DFT results

Within r2SCAN+rVV10, CrN₂H₂ (P6₃/mmc) is found to have a K0 of 81 GPa.
Cu3Ta7O19 (P63/m) was studied in r2SCAN+rVV10, where its K0 equals 218 GPa.
ZrSn2Se4 (C2/m) was studied in r2SCAN+rVV10, where its K0 equals 20 GPa.
wolframite-type zinc molybdenum oxide was studied in r2SCAN, where its K0 equals 148 GPa.
Y₅In₂O₂ (Imma) was studied in r2SCAN, where its K0 equals 74 GPa.
Within r2SCAN, HgNbO₂ (P6̄m2) is found to have a K0 of 92 GPa.
Within r2SCAN, Fe₈Co₃Ga (P4/mmm) is found to have a K0 of 182 GPa.
Ag3Cr7O12 (P63/mcm) was studied in r2SCAN+U, where its K0 equals 164 GPa.
Mn₃Al₅N₈ (P3m1) was studied in r2SCAN, where its K0 equals 188 GPa.
Measurements on NiTe (P63/mmc) find a bulk modulus of 103 GPa. Within r2SCAN, NiAs-type nickel monotelluride (P6₃/mmc) is found to have a K0 of 53 GPa.
When BN (R3m) is measured, the bulk modulus is 33.4 GPa (rhombohedral, energy-dispersive XRD). Within r2SCAN, r-boron nitride (R3m) is found to have a K0 of 131 GPa.
Within r2SCAN, ScSeS (P-1) is found to have a K0 of 57 GPa.
Ru₃Ge₄As₃ (Im3̄m) was studied in r2SCAN, where its K0 equals 159 GPa.
LiBTe₂ (I4̄2d) was studied in r2SCAN+rVV10, where its K0 equals 44 GPa.
ZnIn₆As₄Se₄ (F4̄3m) was studied in r2SCAN+rVV10, where its K0 equals 49 GPa.
Mg₂Ni₃O₅ (P2₁/m) was studied in r2SCAN+U, where its K0 equals 192 GPa.
In experiments on MnB2 (P6/mmm), the bulk modulus is 169.9 GPa (powder, X-ray diffraction in a diamond anvil cell). ReB2-type manganese diboride was studied in r2SCAN, where its K0 equals 262 GPa.
Zn2Ni3O8 (P4332) was studied in r2SCAN+U, where its K0 equals 169 GPa.
TaRuOsIn (F-43m) was studied in r2SCAN+rVV10, where its K0 equals 263 GPa.
Within r2SCAN+rVV10, Cu₂Mg₂Hg₃CdGa₂Te₁₀ (C2) is found to have a K0 of 47 GPa.
Within r2SCAN+rVV10, KGaGeAs2 (R3m) is found to have a K0 of 46 GPa.
Within r2SCAN, Li₂BaY₄Te₆ (R3m) is found to have a K0 of 49 GPa.
Y₂O(TeO₃)₂ (P4₂/ncm) was studied in r2SCAN, where its K0 equals 110 GPa.
Within r2SCAN, lanthanum heptatantalate (LaTa₇O₁₉) (P6̄c2) (no spin) is found to have a K0 of 201 GPa.